Simulation summary

Calculations on WReS₄ in Cm, no. 8 with PBE+D3(BJ) yield an average interlayer distance d of 6.034 angstrom.

With PET-OMat-S+D3(BJ) (machine-learned potential), we obtain for Cs₃KAg₄Ti₂Te₈ in Amm2, no. 38 an arithmetic mean of the Voigt and Reuss shear moduli of 10.83 GPa, a Young's modulus E in the Hill approximation of 27.97 GPa, a highest Γ-point phonon frequency of the simulation cell of 277.7 cm⁻¹, a Cs₂Ag₂TiTe₄–K₂Ag₂TiTe₄ mixing energy (P42/mcm endmembers as reference) of 3.325 meV/atom, a ν_VRH of 0.292 and a vL (polycrystal) of 2.604 km/s.

With HSE03, we obtain for CdZnW₂O₈ in P2, no. 3 a calculated largest spacing between adjacent energy levels near the Fermi level of 3.933 eV and a calculated ε(lowest unoccupied) − ε(highest occupied) of 3.933 eV.

Calculations on a VTiSi₂(010) slab in Cmmm, no. 65 (8.4 Å slab) with DFT-PBEsol yield an electron work function of 3.97 eV.

With hybrid DFT (HSE06), we obtain for Pb₂ZrTiO₆ in P4mm, no. 99 a calculated largest spacing between adjacent energy levels near the Fermi level of 3.063 eV and a calculated ε(lowest unoccupied) − ε(highest occupied) of 3.063 eV.

With HSEsol, we obtain for a RbSbF₆(112̄0) slab in R3̄, no. 148 (15.5 Å slab) an E_vac − E_VBM of 11.49 eV.

Calculations on a 2D sheet of GaTe in R3m, no. 160 (3L) with r2SCAN+D3(BJ) yield a conduction-band effective mass of 0.26 m₀.

With DFT-PBEsol, we obtain for SnCd₂Se₂Te in P3̄m1, no. 164 an a of 4.170 angstrom, a c-axis lattice parameter of 10.02 angstrom, a crystal density of 6.922 g cm⁻³, an average nearest-neighbor distance of 2.895 angstrom and a smallest interatomic separation of 2.859 angstrom.

Calculations on a 2D sheet of Al₄InGaTe₃Se₃ with DFT (LDA) (remark: doubtful: it includes the strain energy of another functional's geometry) yield an enthalpy of mixing from the two-dimensional end members In₅GaTe₃Se₃ and Al₅GaTe₃Se₃ of the same structure type of -5.434 meV/atom.

With r2SCAN+D3(BJ), we obtain for Br on the S site (Br_{S}) (site 1 of 4) in Mo₃S₄SeTe in Cm, no. 8 (substitution level 1/20) a substitution energy of 1.68 eV.

With DFT (r2SCAN), we obtain for SnSi₂Ge₃ in Imm2, no. 44 an atomic volume of 23.5 Å³ per atom.

Calculations on Au₂Tl₃Ga in Fmm2, no. 42 with DFT-PBE yield a crystal density of 11.93 g cm⁻³, an average nearest-neighbor distance of 2.927 angstrom, an a of 5.882 angstrom, a cell length b of 9.234 angstrom, a c-axis lattice parameter of 11.04 angstrom and an average bond length from Tl to its 15 closest atoms of 3.538 angstrom.

Calculations on MnTe2 in Pa-3 with DFT-PBE yield a DOS near EF (about ±0.4 eV) of 0.720 states/eV per atom, a spin polarisation near the Fermi level of -21.05 % and a max. atomic spin moment ms of 3.431 μB. In experiments on it, the ordered moment is 5 μB (pyrite, for Mn).

Calculations on Si₂C₃ in R3̄m, no. 166 with DFT-PBEsol yield an a of 2.999 angstrom and a c-axis lattice parameter of 36.71 angstrom.

With SevenNet-l3i5 (machine-learned potential), we obtain for Ge substituting for Al in AgSb2AlTe5 in P3m1 (1 in 4) (remark: doubtful: it includes the strain energy of another functional's geometry) a substitution energy of 0.48 eV.

With PET-MAD-S 1.6+D3(BJ) (machine-learned potential), we obtain for a 2D sheet of Ga₂TeSe in P3m1, no. 156 (1 ML) a cleavage energy of 0.29 J m-2.

Calculations on a wurtzite H₄NF(101̄0) slab (3.8 Å slab) with PW91 yield a conduction band minimum below the vacuum level of 1.18 eV.

With hybrid DFT (HSE06), we obtain for an antifluorite Li₂Se(111) slab (17.2 Å slab) a calculated min. direct gap of 4.032 eV.

Calculations on P on the Sb site (P_{Sb}) (7-fold site) in Ir3Ge7-type Mo₃Sb₇ (substitution level 1/28) with DFT-PBEsol yield a substitution energy of -0.07 eV.

With r2SCAN+rVV10, we obtain for a 2D sheet of CdI2-type HfSe₂ (4L) a conduction band minimum below the vacuum level of 5.04 eV.

With SCAN, we obtain for an inverse Heusler Mn₂CoAl(110) slab (8.0 Å slab) a max. atomic spin moment ms of 3.755 μB.

Calculations on ZrCuSi₂ in P4/nmm, no. 129 with DFT-PBEsol yield a formation energy per atom of -0.61 eV/atom.

Calculations on Pb on the Al site (Pb_{Al}) in Ga₃AlN₄ in P3m1, no. 156 ((0001)-oriented, in-plane biaxial strain of +3%, 1 of 4 sites doped) with DFT-PBEsol yield an a of 3.260 angstrom, a c-axis lattice parameter of 10.35 angstrom, an average bond length at the dopant site (4 nearest neighbors) of 2.229 angstrom and a volumetric strain based on volume per atom of 2.198 %.

With DFT (r2SCAN), we obtain for La on the Ba site (La_{Ba}) in Ba₂CaWO₆ in I4/m, no. 87 (substitution level 1/6) a calculated largest spacing between adjacent energy levels near the Fermi level of 3.281 eV and a calculated ε(lowest unoccupied) − ε(highest occupied) of 0.000 eV. In the lab, undoped Ba2CaWO6 (I4/m) shows an optical gap of 3.6 eV (at room temperature, from the onset of optical absorption).

With DFT-PBEsol, we obtain for an InGa₂PAs₂(100) slab in Imm2, no. 44 (4.0 Å slab) an E_vac − E_VBM of 5.25 eV.

With DFT-PBE, we obtain for HfGeSi4N8 in Pm a reciprocal of the direction-averaged inverse hole effective mass of 1.425 m₀.

Calculations on an alpha-quartz SiO₂(0001) slab in P3₁21, no. 152 (9.1 Å slab) with DFT (r2SCAN) yield a calculated bandgap of 4.32 eV. Experimentally, bulk SiO2 (quartz, P3121) has a band gap of 9.0 eV (approximate).

Calculations on SnPtSe₄ in P2/m, no. 10 with PBE+D3(BJ) yield a formation energy per atom of -0.39 eV/atom.

Calculations on Br substituting for S (site 2 of 2) in Pb4S3Se in R-3m (1 in 12) with DFT-PBE yield an a of 4.309 angstrom, a c-axis lattice parameter of 42.18 angstrom, an average bond length at the dopant site (6 nearest neighbors) of 3.191 angstrom and a volumetric strain based on volume per atom of 1.595 %.

Calculations on Pt on the Ir site (Pt_{Ir}) in LiIr in P6̄m2, no. 187 (substitution level 1/18) with DFT-PBE yield a DOS near EF (about ±0.4 eV) of 0.591 states/eV per atom.

With PET-OMat-S (machine-learned potential), we obtain for the (010) surface of PdNiSi2 in Pmc21 (17.5 Å film) a specific surface energy of 1.52 J m-2.

With DFT (LDA), we obtain for Si on the As site (Si_{As}) in NbAsO₅ in P4/nmm, no. 129 (substitution level 1/4) (remark: doubtful: it includes the strain energy of another functional's geometry) a substitution energy of -3.64 eV.